Calculated properties

| Compound | Symmetry | Case | Functional | Volume [Å³ per atom] | experiment |
|---|---|---|---|---|---|
| Cl₆CoSn | #148 | - | PBEsol | 22 | - |
| MoTa₆ | #139 | at 1.5 gigapascals | EAM (force field) | 17 | - |
| Cu3Au-type Ir₃Ti | - | - | MS-B86bl | 14 | volume 14.21 Å³/atom (diffraction) |
| Mn₂SiV | #123 | (001) biaxial strain, ε = +3% | WC | 12 | - |
| K₂N₂Ti | #164 | - | GAM | 19 | - |
| C₉H₆FeO₈ | #2 | at 1.5 gigapascals | HSE06+D3(BJ) | 11 | C9H6FeO8 (P-1) at ambient pressure: volume 11.81 Å³/atom (100 K, diffraction) |
| Ge₂MoSi₆W₃ | #6 | uniaxial strain ε = +1% along [010] | PBEsol | 14 | - |
| zinc-blende AlAs | #216 | (001) biaxial strain, ε = -3% | PBEsol | 22 | unstrained AlAs (F-43m): volume 22.67 Å³/atom (diffraction) |
| alpha-cristobalite GeO₂ | #92 | - | PBEsol | 15 | GeO2 (P42/mnm): volume 9.26 Å³/atom (diffraction) |
| Ge3Si2C | Cm | - | PBEsol | 18 | - |
| Cd₃MgSe₃Te | #160 | - | PBEsol | 29 | - |
| CCr₄P₃ | #5 | at 8 gigapascals | r2SCAN | 10 | - |
| NbO₇Pb₂Ta | #38 | - | SevenNet-l3i5 (machine-learned potential) | 15 | - |
| AgBaScSe₃ | #11 | (001) biaxial strain, ε = +0.8% | PET-OMat-S (machine-learned potential) | 27 | - |
| CsAu2Br3 | Cmcm | - | PBEsol | 32 | - |
| C14H22Cl2Cu2N4O2 | P-1 | at 2 GPa | HSE06+D3(BJ) | 8 | C14H22Cl2Cu2N4O2 (P-1) at ambient pressure: volume 9.98 Å³/atom (293 K, diffraction) |